First-principles data

orthorhombic Ba3Ag3Zn (Cmcm) / DFT (r2SCAN) / bulk modulus 27 GPa
tetragonal HfTaN (P4/nmm) / DFT (r2SCAN) / bulk modulus 236 GPa
Sc4Mg3Zn (P4/mmm) / DFT (r2SCAN) / bulk modulus 57 GPa
tetragonal MgAl2SnAs4 (I-42m) / r2SCAN+rVV10 / bulk modulus 66 GPa
tetragonal Nb5AlSn2 (I4/mcm) / DFT (r2SCAN) / bulk modulus 165 GPa
cubic perovskite AgMgF3 (Pm-3m) / r2SCAN+rVV10 / bulk modulus 97 GPa
hexagonal GaSe (P-6m2) / r2SCAN+rVV10 / bulk modulus 32 GPa; vs observed: bulk modulus 28.6 GPa (the Reuss average, which is a lower bound, from measured elastic constants)
monoclinic AgInAl4Te8 (C2) / DFT (r2SCAN) / bulk modulus 31 GPa
rhombohedral La6IrO12 (R-3) / DFT (r2SCAN) / bulk modulus 130 GPa
Fe3B4 (Immm) / DFT (r2SCAN) / bulk modulus 265 GPa